CrH6MgSc (No. 216); r2SCAN; formation energy per atom: -0.32 eV per atom
CoO (C2/m); r2SCAN+U; cell volume per atom: 9.7 Å^3/atom; vs observed: CoO (Fm-3m): volume = 9.65 Å³/atom (diffraction)
Be4KP3 (No. 123); r2SCAN; B0: 56 GPa
Li11Nb12O36 (No. 1); r2SCAN; formation energy per atom: -2.75 eV per atom
MnTaTe2 (P3m1); r2SCAN+rVV10; formation energy per atom: -0.25 eV per atom
BiO4V (No. 5); r2SCAN; B0: 84 GPa; vs observed: BiO4V (C2/c): bulk modulus = 150 GPa
Be10C4MgN2 (No. 166); r2SCAN; mass density: 2.66 g/cm3; ΔE vs. competing phases: 10 meV atom⁻¹; E_coh: 5.24 eV per atom
GaTi3O6 (P1); r2SCAN+U; calculated minimum direct energy gap: 1.10 eV
Ca2Fe6O11 (20-25) (No. 166); r2SCAN (remark: may be polar); surface energy: 0.94 J m-2
F7SbZr (No. 67); HSE06; calculated minimum direct energy gap: 5.08 eV
CaCu5-type Fe5Y; r2SCAN; mass density: 6.82 g/cm3; ΔE vs. competing phases: 21 meV atom⁻¹; E_coh: 4.57 eV per atom; N(EF): 0.81 per eV per atom
BeF6Mn2 (No. 142); r2SCAN+U; mass density: 4.11 g/cm3; ΔE vs. competing phases: 46 meV atom⁻¹